NaZn2 in Fd-3m, at a pressure of 2.5 GPa by DFT (PBE) (remark: doubtful) => DOS within ~0.2 eV of EF 0.304 states/eV per atom
Si3C2 in Cm by DFT (PBE) => lattice parameter a 18.13 Å, lattice parameter b 2.920 Å, lattice constant c 4.691 Å, volumetric mass density 2.994 g cm⁻³, average nearest-neighbour interatomic distance 1.858 Å, lattice angle β of the conventional cell 104.7 °
In6PAs5 in Cm by GFN1-xTB (tight binding) => elastic Debye temperature θD 179.9 K
PdIn in P-6m2 by r2SCAN meta-GGA => average volume per atom 18.3 Å3/atom
AuCuSnBi in P2/m, [010] axis strained by +1.6%, remaining dimensions unchanged by MACE-MPA-0 (machine-learned potential) => strain energy Es 1.549 meV/atom, uniaxial tensile stress (negative in compression) 1.333 GPa
alpha-beryllium sulfate by r2SCANh => theoretical bandgap energy 8.82 eV
BP (boron phosphide) in P-6m2 by MACE-MPA-0 (machine-learned potential) => energy relative to zinc blende 1405 meV/atom
TaSi3C4 in P3m1 by PET-MAD-S 1.6 (machine-learned potential) (remark: without LO-TO splitting) => maximum zone-center phonon frequency (no LO-TO splitting) 846 cm-1
AgO4I in I-42m, biaxially strained by -0.5% in the (001) plane by PBE+D3(BJ) => strain along the (001) plane normal 0.637 %
TaP in P-6m2, on the lattice of MoP by DFT (PBEsol) => average nearest-neighbour interatomic distance 2.439 Å, mean distance d_avg of the 6 nearest atoms from the Ta site 2.439 Å
NiCu3 in Pm-3m by DFT (PBEsol) => DOS within ~0.2 eV of EF 0.551 states/eV per atom, mean carrier speed at the Fermi energy 4.334 10⁵ m/s
PdNiSi2 in Pmn21 by PET-OMat-S (machine-learned potential) => bulk modulus B0 150 GPa
ordered Mg0.125Zn0.875O in Pm, biaxially strained by -0.8% in the (010) plane by PET-OMat-S (machine-learned potential) => strain energy Es 0.893 meV/atom, direction-averaged in-plane stress σip (positive for tension) -1.420 GPa
W3MoN4 in Pmm2 by DFT (PBE) => lattice parameter a 2.872 Å, lattice parameter b 5.793 Å, lattice constant c 4.975 Å, volumetric mass density 14.11 g cm⁻³, average nearest-neighbour interatomic distance 2.181 Å, shortest W–X distance (X in the first shell) 2.152 Å
ScPb2TaO6 in Amm2, biaxially strained by -1% in the (001) plane by HSE03 => theoretical bandgap energy 3.68 eV
Bi2SeTe2, 2D sheet, uniaxial ΔL/L0 = -2% along the in-plane direction orthogonal to a shortest lattice vector by DFT (PBEsol) (remark: doubtful) => electron affinity (EA) 4.93 eV
ZrTa4C5 in C2/m, biaxially strained by +0.8% in the (001) plane by r2SCAN meta-GGA => lattice parameter a 10.65 Å, lattice parameter b 3.210 Å, lattice constant c 7.792 Å, volumetric mass density 12.55 g cm⁻³, average nearest-neighbour interatomic distance 2.228 Å, shortest Zr–X distance (X in the first shell) 2.293 Å
beta′-AgZn in Pm-3m, biaxially strained by -2.25% in the (001) plane by WC => DOS within ~0.2 eV of EF 0.241 states/eV per atom, mean carrier speed at the Fermi energy 14.72 10⁵ m/s, direction-averaged in-plane stress σip (positive for tension) -0.795 GPa
ZnSnO2 in Imma by DFT-LDA (remark: doubtful) => hole effective mass (harmonic mean over directions) 0.937 m_e
In3PAs2 in I-4m2, biaxially strained by +3% in the (001) plane by DFT-LDA => strain energy Es 11.25 meV/atom, direction-averaged in-plane stress σip (positive for tension) 2.270 GPa
KMgLuN2 in P-4m2, at a pressure of 3 GPa by DFT (PBE) => hole effective mass (harmonic mean over directions) 1.944 m_e
ordered Ba2Hf1.5Zr0.5O5S in P4mm, biaxially strained by +2% in the (001) plane by DFT (PBE) => theoretical bandgap energy 2.18 eV
PbSnSSe in C2 by PET-OMAD-S (machine-learned potential) => formation energy per atom -0.49 eV atom⁻¹
W2MoSi6 in C222 by DFT (PBE) => average volume per atom 13.6 Å3/atom
ordered Ga0.6Al0.4P in R3m, in the Ga3Al2As5 lattice by DFT (PBEsol) => electron effective mass m* 0.09 m_e
WMo2S6 in P3m1, -2% [11-20] uniaxial strain by PBE+D3(BJ) => hole effective mass (harmonic mean over directions) 0.716 m_e, strain energy Es 5.264 meV/atom, uniaxial tensile stress (negative in compression) -4.853 GPa
rhombohedral graphite (carbon), biaxially strained by +1.5% in the (0001) plane by r2SCAN+rVV10 => strain energy Es 14.85 meV/atom, direction-averaged in-plane stress σip (positive for tension) 17.88 GPa
ordered Sn0.25Si0.75O2 in C2/m, biaxially strained by +1% in the (100) plane by GW (G0W0 from PBE) => theoretical bandgap energy 5.62 eV
Li3Ag3I5Br in P3m1 by SevenNet-l3i5 (machine-learned potential) => formation energy per atom -0.80 eV atom⁻¹
ScGaO3 in R3c by MACE-MPA-0+D3(BJ) (machine-learned potential) => average volume per atom 10.7 Å3/atom
BaSrIrO4 in I4mm, biaxially strained by +2.4% in the (001) plane by DFT (PBEsol) => DOS within ~0.2 eV of EF 0.578 states/eV per atom, strain energy Es 15.62 meV/atom, direction-averaged in-plane stress σip (positive for tension) 6.880 GPa
cubic perovskite cesium tin fluoride by DFT (PBE) => average volume per atom 21.9 Å3/atom; vs expt.: CsSnF3 (P21/c): volume 22.72 Å³/atom (296 K, diffraction)